DFT results

Crystal & Symmetry & Case & Functional & Remark & Result & lab value \\
\hline
COTe & R3m, rhombohedral & - & rVV10 & - & elastic constant C33 43.47 GPa; elastic constant C44 3.54 GPa; Poisson's ratio (Hill average) 0.265 & - \\
Sn$_3$Sb$_2$Se$_6$ & P$\bar{3}$1m, trigonal & - & SOGGA & - & density of states within about 0.4 eV of the Fermi level 0.172 states/eV per atom & - \\
AgCd$_2$AlS$_4$ & I$\bar{4}$2m, tetragonal & - & PBEsol & - & calculated band gap 1.29 eV & - \\
BaGe$_3$Te$_4$ & Pm, monoclinic & - & PET-OMat-S (machine-learned potential) & - & shear modulus (Hill average) 13.09 GPa; Young's modulus (Hill average) 33.90 GPa; Poisson's ratio (Hill average) 0.295; longitudinal speed of sound in a polycrystal 2.861 km/s; transverse speed of sound in a polycrystal 1.542 km/s; elastic Debye temperature 160.3 K & - \\
Ca$_2$CrNbO$_6$ & C2/m, monoclinic & - & r²SCAN & - & volume 11.6 Å³ per atom & - \\
CuAuAl2Te4 & I-4 & at 2 GPa & SevenNet-0+D3(BJ) (machine-learned potential) & - & volume 27.3 Å³ per atom & - \\
Pb$_5$Se$_3$Te$_2$ & C2/m, monoclinic & at p = 1.5 GPa & MN15 & - & calculated band gap 1.84 eV & - \\
C4H5N3O5 & P-1 & -3.6% biaxial strain in the (001) plane, other dimensions held & r2SCAN+D3(BJ) & - & mean distance to the nearest neighbour 1.140 Å; shortest distance from N to its first shell of neighbours 1.035 Å; longest distance from N to its first shell of neighbours 1.350 Å & - \\
Hf$_3$Fe$_4$Sn & R$\bar{3}$m, rhombohedral & - & MACE-MPA-0 (machine-learned potential) & - & lowest optical phonon at the zone centre (negative if imaginary) 100.8 cm⁻¹ & - \\
B2 IrAl & Pm-3m & +0.75% biaxial strain in the (111) plane & optB88-vdW & - & volume 14.0 Å³ per atom & - \\
Mg3Y2Co2 & Cmmm & - & BEEF-vdW & - & volume 21.7 Å³ per atom & - \\
CdHg$_3$Zn$_3$Te$_7$ & R3m, rhombohedral & (0001)-plane biaxial strain: -1.2% & SevenNet-l3i5 (machine-learned potential) & - & energy relative to the unstrained cell 2.182 meV/atom; mean in-plane stress, positive in tension -0.879 GPa & - \\
CBr3F & Pnma & at 6 GPa & PET-OMAD-S+D3(BJ) (machine-learned potential) & - & lowest optical phonon at the zone centre (negative if imaginary) 42.94 cm⁻¹ & - \\
TiCo$_2$Sn & P4/mmm, tetragonal & (001)-plane biaxial strain: +0.5% & r²SCAN & - & strain normal to the (001) plane -0.367 % & - \\
Cs$_4$Pd$_2$Te$_3$Se & Cmc2$_1$, orthorhombic & ordered, space group Cm, 50% unlike pairs & r²SCAN & - & hole mass (harmonic mean over directions) 2.107 m_e; energy relative to the Pm order 2.314 meV/atom & - \\
Ti$_8$SiC$_3$ & R$\bar{3}$m, rhombohedral & (10$\bar{1}$0)-plane biaxial strain: +1.2% & r²SCAN & - & calculated band gap 0.00 eV & - \\
Fr$_5$BrClI$_3$ & P$\bar{1}$, triclinic & ordered, space group P1, 42% unlike pairs & r²SCAN & doubtful & hole mass (harmonic mean over directions) 1.917 m_e & - \\
VCo & Pm-3m & +3% uniaxial strain along [111], other dimensions held & PBEsol & - & magnetic moment 0.93 μB per atom & - \\
SnPb3O6 & R3 & - & SCAN & - & electron effective mass 0.79 electron masses & - \\
AgCu2Al3In & Amm2 & - & r²SCAN & - & density of states within about 0.4 eV of the Fermi level 0.345 states/eV per atom & - \\
CsMnCl3 & Pm-3m & +3% biaxial strain in the (001) plane & HLE17 & - & largest spin moment on one atom 4.592 μB & - \\
Co4PdNi & Amm2 & - & PBEsol & - & magnetic moment 1.27 μB per atom & - \\
AgCd2GaS4 & Pmn21 & -3% biaxial strain in the (001) plane & PBEsol & - & volume 22.1 Å³ per atom & unstrained AgCd2GaS4 (Pmn21): volume 23.30 Å³/atom (293 K, diffraction) \\
CsNa$_2$Bi & Fm$\bar{3}$m, cubic & at the lattice parameters of CsNa$_2$Sb & PBEsol+D3 & - & elastic constant C44 11.43 GPa; Poisson's ratio (Hill average) 0.243; longitudinal speed of sound in a polycrystal 2.756 km/s; transverse speed of sound in a polycrystal 1.605 km/s; elastic Debye temperature 168.7 K & - \\
Ag$_4$SiGeS$_6$ & Cm, monoclinic & at p = 8 GPa & LDA & - & hole mass (harmonic mean over directions) 0.790 m_e & - \\
Ti$_3$MnS$_6$ & R$\bar{3}$, rhombohedral & - & mBEEF & doubtful: it includes the strain energy of another functional's geometry & formation energy -1.32 eV per atom & - \\
ScTaMoIr & F-43m & - & MS-B86bl & - & calculated band gap 0.00 eV & - \\
Hf$_3$Zr$_3$GeSi$_2$ & P$\bar{6}$2m, hexagonal & (11$\bar{2}$0)-plane biaxial strain: +1% & PBEsol & - & density of states within about 0.2 eV of the Fermi level 0.616 states/eV per atom; energy relative to the unstrained cell 2.995 meV/atom; mean in-plane stress, positive in tension 2.338 GPa & - \\
ZrI2 & P-3m1 & - & r2SCAN+D3(BJ) & - & density of states within about 0.2 eV of the Fermi level 0.573 states/eV per atom; mean Fermi velocity 3.310 10⁵ m/s; energy relative to the R3m structure 138.1 meV/atom & - \\
CsRbNiC$_2$ & P$\bar{6}$m2, hexagonal & at the lattice parameters of CsRbPtC$_2$ & HSE06 & - & mean distance to the nearest neighbour 2.209 Å; mean distance from the Ni site to its 2 nearest neighbours 1.970 Å & - \\
HfTi2Ni4Sb4 & Ama2 & - & PET-OMat-S (machine-learned potential) & without LO-TO splitting & highest zone-center phonon 262 cm⁻¹ & - \\
Ag5S2Cl & C2/m & - & PET-OMat-S (machine-learned potential) & without LO-TO splitting & highest zone-center phonon 271 cm⁻¹ & - \\